DFT results

ordered AuAl₀.₅Ga₀.₅S₀.₅Se₁.₅ (space group P3m1); PET-OMat-S (machine-learned potential) (remark: doubtful: it includes the strain energy of another functional's geometry); E_form: -0.20 eV atom⁻¹
Pd3Ag3Sn2 (space group Pmm2); DFT-PBEsol; E_form: -0.28 eV atom⁻¹
ZrRuPBr (space group Pmm2); DFT-PBE; E_form: -0.68 eV atom⁻¹
NaInOS (space group Pmm2); MACE-MPA-0 (machine-learned potential); E_form: -1.17 eV atom⁻¹
eta-AuSn₄ (space group Ccce); DFT (r2SCAN) (remark: doubtful: it includes the strain energy of another functional's geometry); E_form: 0.02 eV atom⁻¹; vs expt.: AuSn4 (Aea2): formation enthalpy = -39.5 kJ/mol (by solution calorimetry)
ZrSn₂PtTe₈ (space group C2/m); DFT-PBEsol; E_form: -0.30 eV atom⁻¹
AuCd (space group P6₃/mmc); PET-OMAD-S (machine-learned potential); E_form: -0.12 eV atom⁻¹; vs expt.: AuCd (phase not stated): formation enthalpy = -9.28 kcal/mol (298.15 K)
Co3Ni (space group Pm-3m); PET-OMat-S (machine-learned potential); E_form: 0.00 eV atom⁻¹
SbGaN₂ (space group P3m1); SevenNet-0 (machine-learned potential); E_form: 0.15 eV atom⁻¹
PbSb2O6-type SrSb2O6 (space group P-31m); DFT (r2SCAN); E_form: -2.15 eV atom⁻¹
ScLaO₃ (space group R32); SevenNet-l3i5 (machine-learned potential); E_form: -3.39 eV atom⁻¹
La₂ScO₂ (space group I4/mmm); SevenNet-l3i5 (machine-learned potential); E_form: -2.09 eV atom⁻¹
ordered Hf₀.₅Zr₀.₅VO₄ (space group C222); DFT-PBEsol; E_form: -2.93 eV atom⁻¹
MnFePtNi₅ (space group P4/mmm); DFT-PBEsol; E_form: -0.15 eV atom⁻¹
ordered Si₀.₅Ge₀.₅ (space group R3m); AM05; E_form: 0.02 eV atom⁻¹
2H-WSe₂; rev-vdW-DF2; E_form: -0.55 eV atom⁻¹; vs expt.: formation enthalpy = -190 kJ/mol (at 298 K)